antifluorite Li<sub>2</sub>S in Fm-3m, #225, (111) in-plane biaxial strain of -1.2% by PBEsol on HSE06 bands + SOC -> electron mobility (directional average, 300 K) 143.1 cm² V⁻¹ s⁻¹, μ<sub>n</sub> (∥ strain plane, avg., 300 K) 144.4 cm² V⁻¹ s⁻¹, electron drift mobility at 300 K, perpendicular to the strain plane 140.4 cm² V⁻¹ s⁻¹
zinc-blende ZnS in F-43m by PBEsol on HSE06 bands + SOC -> electron mobility (directional average, 300 K) 460.3 cm² V⁻¹ s⁻¹, μ<sub>e</sub> along the stress axis at 300 K 460.3 cm² V⁻¹ s⁻¹, mean electron mobility transverse to the applied stress at 300 K 460.3 cm² V⁻¹ s⁻¹, hole mobility at 300 K averaged over x, y and z 47.96 cm² V⁻¹ s⁻¹, μ<sub>h</sub> along the stress axis at 300 K 47.96 cm² V⁻¹ s⁻¹, mean transverse hole mobility μ<sub>h</sub> (⊥ loading axis, T = 300 K) 47.96 cm² V⁻¹ s⁻¹ [measured: electron mobility = 180 cm²/(V s) (sphalerite, 298 K), hole mobility = 10 cm²/(V s) (β, zincblende)]
zinc-blende ZnSe in F-43m by PBEsol on HSE06 bands + SOC -> electron mobility (directional average, 300 K) 796.7 cm² V⁻¹ s⁻¹, μ<sub>n</sub> (∥ strain plane, avg., 300 K) 796.7 cm² V⁻¹ s⁻¹, electron drift mobility at 300 K, perpendicular to the strain plane 796.7 cm² V⁻¹ s⁻¹, hole mobility at 300 K averaged over x, y and z 76.83 cm² V⁻¹ s⁻¹, 300 K average hole mobility in the plane of the applied strain 76.83 cm² V⁻¹ s⁻¹, hole drift mobility perpendicular to the plane of strain (T = 300 K) 76.83 cm² V⁻¹ s⁻¹ [measured: electron mobility = 600 cm²/(V s) (295 K), hole mobility = 28 cm²/(V s) (300 K, undoped)]
BaAlGeH in P3m1, #156, (0001) in-plane biaxial strain of -2% by PBEsol on HSE06 bands + SOC -> electron mobility (directional average, 300 K) 114.3 cm² V⁻¹ s⁻¹, μ<sub>n</sub> (∥ strain plane, avg., 300 K) 148.0 cm² V⁻¹ s⁻¹, electron drift mobility at 300 K, perpendicular to the strain plane 46.85 cm² V⁻¹ s⁻¹, hole mobility at 300 K averaged over x, y and z 271.7 cm² V⁻¹ s⁻¹, 300 K average hole mobility in the plane of the applied strain 369.9 cm² V⁻¹ s⁻¹, hole drift mobility perpendicular to the plane of strain (T = 300 K) 75.28 cm² V⁻¹ s⁻¹
GaN, -2% [0001] uniaxial strain by PBEsol on HSE06 bands + SOC -> electron mobility (directional average, 300 K) 1432 cm² V⁻¹ s⁻¹, μ<sub>e</sub> along the stress axis at 300 K 1159 cm² V⁻¹ s⁻¹, mean electron mobility transverse to the applied stress at 300 K 1568 cm² V⁻¹ s⁻¹, hole mobility at 300 K averaged over x, y and z 131.5 cm² V⁻¹ s⁻¹, μ<sub>h</sub> along the stress axis at 300 K 254.7 cm² V⁻¹ s⁻¹, mean transverse hole mobility μ<sub>h</sub> (⊥ loading axis, T = 300 K) 69.84 cm² V⁻¹ s⁻¹ [measured: unstrained GaN (P63mc): electron mobility = 1000 cm²/(V s) (bulk), hole mobility = 0.001 m²/(V s) (298 K, low field)]
antiperovskite Sr<sub>3</sub>NSb in Pm-3m, #221 by PBEsol on HSE06 bands + SOC -> electron mobility (directional average, 300 K) 142.4 cm² V⁻¹ s⁻¹, μ<sub>n</sub> (∥ strain plane, avg., 300 K) 142.4 cm² V⁻¹ s⁻¹, electron drift mobility at 300 K, perpendicular to the strain plane 142.4 cm² V⁻¹ s⁻¹, hole mobility at 300 K averaged over x, y and z 148.0 cm² V⁻¹ s⁻¹, 300 K average hole mobility in the plane of the applied strain 148.0 cm² V⁻¹ s⁻¹, hole drift mobility perpendicular to the plane of strain (T = 300 K) 148.0 cm² V⁻¹ s⁻¹
GaAlN2 in P4/mmm by PBEsol on HSE06 bands + SOC -> electron mobility (directional average, 300 K) 1014 cm² V⁻¹ s⁻¹, 300 K electron mobility parallel to the basal plane 921.2 cm² V⁻¹ s⁻¹, μ<sub>e</sub>,∥c (300 K) 1199 cm² V⁻¹ s⁻¹, μ<sub>n</sub> (∥ strain plane, avg., 300 K) 921.2 cm² V⁻¹ s⁻¹, electron drift mobility at 300 K, perpendicular to the strain plane 1199 cm² V⁻¹ s⁻¹ [measured: Al0.5Ga0.5N (alloy, P63mc): electron mobility = 74 cm²/(V s) (film, 4.4e+18 carriers per cm³, n-type, Si-In co-doped)]
T2-MgAl<sub>2</sub>C<sub>2</sub> in P-3m1, #164, (11-20) in-plane biaxial strain of -1.6% by PBEsol on HSE06 bands + SOC -> electron mobility (directional average, 300 K) 263.4 cm² V⁻¹ s⁻¹, μ<sub>n</sub> (∥ strain plane, avg., 300 K) 201.2 cm² V⁻¹ s⁻¹, electron drift mobility at 300 K, perpendicular to the strain plane 387.7 cm² V⁻¹ s⁻¹, hole mobility at 300 K averaged over x, y and z 64.92 cm² V⁻¹ s⁻¹, 300 K average hole mobility in the plane of the applied strain 86.52 cm² V⁻¹ s⁻¹, hole drift mobility perpendicular to the plane of strain (T = 300 K) 21.70 cm² V⁻¹ s⁻¹
zinc-blende BP, +0.8% [001] uniaxial strain by PBEsol on HSE06 bands + SOC -> electron mobility (directional average, 300 K) 1635 cm² V⁻¹ s⁻¹, μ<sub>e</sub> along the stress axis at 300 K 2300 cm² V⁻¹ s⁻¹, mean electron mobility transverse to the applied stress at 300 K 1303 cm² V⁻¹ s⁻¹, hole mobility at 300 K averaged over x, y and z 1460 cm² V⁻¹ s⁻¹, μ<sub>h</sub> along the stress axis at 300 K 1771 cm² V⁻¹ s⁻¹, mean transverse hole mobility μ<sub>h</sub> (⊥ loading axis, T = 300 K) 1305 cm² V⁻¹ s⁻¹ [measured: BP (F-43m): hole mobility = 500 cm²/(V s) (1e+18 carriers per cm³, 295 K); unstrained BP (zincblende, F-43m): electron mobility = 40 cm²/(V s) (300 K, approximate)]
GaAs, +1.2% [110] uniaxial strain by PBEsol on HSE06 bands + SOC -> electron mobility (directional average, 300 K) 9614 cm² V⁻¹ s⁻¹, μ<sub>e</sub> along the stress axis at 300 K 9515 cm² V⁻¹ s⁻¹, mean electron mobility transverse to the applied stress at 300 K 9664 cm² V⁻¹ s⁻¹, hole mobility at 300 K averaged over x, y and z 527.5 cm² V⁻¹ s⁻¹, μ<sub>h</sub> along the stress axis at 300 K 303.1 cm² V⁻¹ s⁻¹, mean transverse hole mobility μ<sub>h</sub> (⊥ loading axis, T = 300 K) 639.7 cm² V⁻¹ s⁻¹ [measured: unstrained GaAs (F-43m): electron mobility = 8000 cm²/(V s) (295 K, Hall mobility), hole mobility = 400 cm²/(V s) (300 K, handbook's upper value for pure samples)]
delafossite AgInO2 in R-3m, +4.5% biaxial strain in the (0001) plane by PBEsol on HSE06 bands + SOC -> electron mobility (directional average, 300 K) 254.9 cm² V⁻¹ s⁻¹, μ<sub>n</sub> (∥ strain plane, avg., 300 K) 245.2 cm² V⁻¹ s⁻¹, electron drift mobility at 300 K, perpendicular to the strain plane 274.4 cm² V⁻¹ s⁻¹ [measured: AgInO2 (delafossite, R-3m): electron mobility = 1.4 cm²/(V s) (film, 3.3e+20 carriers per cm³, 298 K, Hall mobility, Sn-doped, degenerate n-type)]
ordered ZnS<sub>0.5</sub>Te<sub>0.5</sub> in R3m, #160 by PBEsol on HSE06 bands + SOC -> electron mobility (directional average, 300 K) 490.6 cm² V⁻¹ s⁻¹, 300 K electron mobility parallel to the basal plane 479.4 cm² V⁻¹ s⁻¹, μ<sub>e</sub>,∥c (300 K) 513.2 cm² V⁻¹ s⁻¹, μ<sub>e</sub> along the stress axis at 300 K 513.2 cm² V⁻¹ s⁻¹, mean electron mobility transverse to the applied stress at 300 K 479.4 cm² V⁻¹ s⁻¹, hole mobility at 300 K averaged over x, y and z 183.1 cm² V⁻¹ s⁻¹
MgZn<sub>2</sub>O<sub>3</sub> in P3m1, #156 by PBEsol on HSE06 bands + SOC -> electron mobility (directional average, 300 K) 209.6 cm² V⁻¹ s⁻¹, 300 K electron mobility parallel to the basal plane 208.0 cm² V⁻¹ s⁻¹, μ<sub>e</sub>,∥c (300 K) 212.6 cm² V⁻¹ s⁻¹, μ<sub>e</sub> along the stress axis at 300 K 212.6 cm² V⁻¹ s⁻¹, mean electron mobility transverse to the applied stress at 300 K 208.0 cm² V⁻¹ s⁻¹
InBN<sub>2</sub> in P-4m2, #115, (001) in-plane biaxial strain of -0.5% by PBEsol on HSE06 bands + SOC -> electron mobility (directional average, 300 K) 698.2 cm² V⁻¹ s⁻¹, μ<sub>n</sub> (∥ strain plane, avg., 300 K) 696.1 cm² V⁻¹ s⁻¹, electron drift mobility at 300 K, perpendicular to the strain plane 702.5 cm² V⁻¹ s⁻¹, hole mobility at 300 K averaged over x, y and z 86.30 cm² V⁻¹ s⁻¹, 300 K average hole mobility in the plane of the applied strain 87.26 cm² V⁻¹ s⁻¹, hole drift mobility perpendicular to the plane of strain (T = 300 K) 84.38 cm² V⁻¹ s⁻¹
NaInO<sub>2</sub> in R-3m, #166 by PBEsol on HSE06 bands + SOC -> electron mobility (directional average, 300 K) 187.2 cm² V⁻¹ s⁻¹, 300 K electron mobility parallel to the basal plane 206.8 cm² V⁻¹ s⁻¹, μ<sub>e</sub>,∥c (300 K) 148.2 cm² V⁻¹ s⁻¹, μ<sub>e</sub> along the stress axis at 300 K 148.2 cm² V⁻¹ s⁻¹, mean electron mobility transverse to the applied stress at 300 K 206.8 cm² V⁻¹ s⁻¹
rhombohedral Al<sub>4</sub>C<sub>3</sub>, (0001) in-plane biaxial strain of -1% by PBEsol on HSE06 bands + SOC -> electron mobility (directional average, 300 K) 310.9 cm² V⁻¹ s⁻¹, μ<sub>n</sub> (∥ strain plane, avg., 300 K) 367.4 cm² V⁻¹ s⁻¹, electron drift mobility at 300 K, perpendicular to the strain plane 197.9 cm² V⁻¹ s⁻¹, hole mobility at 300 K averaged over x, y and z 23.15 cm² V⁻¹ s⁻¹, 300 K average hole mobility in the plane of the applied strain 29.59 cm² V⁻¹ s⁻¹, hole drift mobility perpendicular to the plane of strain (T = 300 K) 10.27 cm² V⁻¹ s⁻¹